Calculated properties

[r2SCAN+rVV10] spinel HgCr₂S₄: volume = 19.2 Å³/atom
[r2SCAN+rVV10] orthorhombic BeSiN2 (space group Pna21): lattice constant a = 4.965 Å, lattice constant b = 5.734 Å, lattice constant c = 4.668 Å [expt.: a = 2.869, c = 4.668 Å (mean value; basic cell, superstructure ignored, on the paper's own axes)]
[r2SCAN+U] V₆O₁₃ (space group No. 12): formation energy = -2.40 eV/atom [expt.: formation enthalpy = -1062 kcal/mol (298 K)]
[HSE06+D3] YCu₂ (space group No. 74): lattice constant a = 4.371 Å, lattice constant b = 6.607 Å, lattice constant c = 7.031 Å [expt.: a = 4.308, b = 6.891, c = 7.303 Å (diffraction, on the paper's own axes)]
[r2SCAN+rVV10] kieserite-type FeSO₄·H₂O: spin moment of Fe = 3.41 μB
[r2SCAN with spin-orbit coupling] antimonselite (Sb₂Se₃), geometry optimized at the r²SCAN+rVV10 level (remark: by independent particles and with the shift to HSE06's gap): electronic permittivity = 15.3 [expt.: electronic permittivity = 13.7 (Sb2S3 type, single crystal, in the basal plane, 300 K, infrared reflectivity)]
[r²SCAN] K₂Sn₂S₅ (space group No. 15): lattice constant a = 11.127 Å, lattice constant b = 7.825 Å, lattice constant c = 11.686 Å, cell angle β = 108.28 degrees
[r2SCAN+D4] HgSb4S8 (space group C2/c): lattice constant a = 21.776 Å, lattice constant b = 3.948 Å, lattice constant c = 30.350 Å, cell angle β = 104.08 degrees
[revPBE] L21 Co₂MnSi: formation energy = -0.43 eV/atom [expt.: formation enthalpy = -169.6 kJ/mol (powder, 298 K, high-temperature direct synthesis calorimetry)]
[optB86b-vdW] Ba₆Al₄(B₆O₁₃)(B₆O₁₄)(BO₃)₂ (space group No. 2): volume = 12.5 Å³/atom [expt.: volume = 12.44 Å³/atom (290 K, diffraction)]
[r2SCAN+rVV10] D024 HfPd₃ (space group No. 194): formation energy = -0.89 eV/atom [expt.: formation enthalpy = -354 kJ/mol (powder, direct synthesis calorimetry)]
[rVV10] K₃GdF₆ (space group No. 14): calculated band gap = 4.45 eV
[r2SCANh] ZrSeS (space group No. 156): calculated band gap = 1.51 eV [expt.: ZrSeS (P-3m1): band gap = 1.46 eV (single crystal, n-type, approximate)]
[vdW-DF-cx] TlAsSe₂ (space group No. 14): volume = 26.5 Å³/atom [expt.: volume = 27.29 Å³/atom (293 K, diffraction)]
[B3LYP] rutile ZnF₂: volume = 12.0 Å³/atom [expt.: volume = 11.56 Å³/atom (293 K, diffraction)]
[RPBE] chalcopyrite CdSiAs2 (space group I-42d): volume = 25.5 Å³/atom